DFT results

Zn2TiTe4 (P4/mmm) | r2SCAN+rVV10 | enthalpy of formation -0.32 eV atom⁻¹
Mn2VTe5 (P-6m2) | r2SCAN+rVV10 | net magnetization 0.78 μB/atom
CrBF6 (P-1) | r2SCAN+U | enthalpy of formation -3.01 eV atom⁻¹
GaMoTe2 (P-1) | r2SCAN+rVV10 | enthalpy of formation -0.10 eV atom⁻¹
Mg2CrRuO6 (R3) | derived from the RPA on the spins' coupling (on r2SCAN+U's orbitals) | energy gain of the best antiparallel spin arrangement over parallel alignment in the random phase approximation 77 meV per magnetic atom
CuIn5S8 thiospinel | HSE06 | calculated Eg 1.15 eV; vs experiment: CuIn5S8 (alloy, Fd-3m): band gap = 1.5 eV (optical gap)
FeSnN2 (Pna21) | r2SCAN | bulk modulus K 144 GPa
Ru3O5(OH) (Pmn21) | r2SCAN | volume 9.7 Å^3/atom
In3B4 (P-3m1) | PBEsol | ρ_calc 6.08 g/cc | D(EF) 0.22 per eV per atom
FeAlRh2O6 (P-6m2) | r2SCAN+U | volume 10.3 Å^3/atom
Pt9Si (Cmcm) | r2SCAN | ρ_calc 19.24 g/cc | E_compound − E_competing phases 108 meV atom⁻¹ | atomisation energy per atom 5.71 eV atom⁻¹ | D(EF) 1.14 per eV per atom
FeRuSi (Pnma) | PBEsol | net magnetization 0.00 μB/atom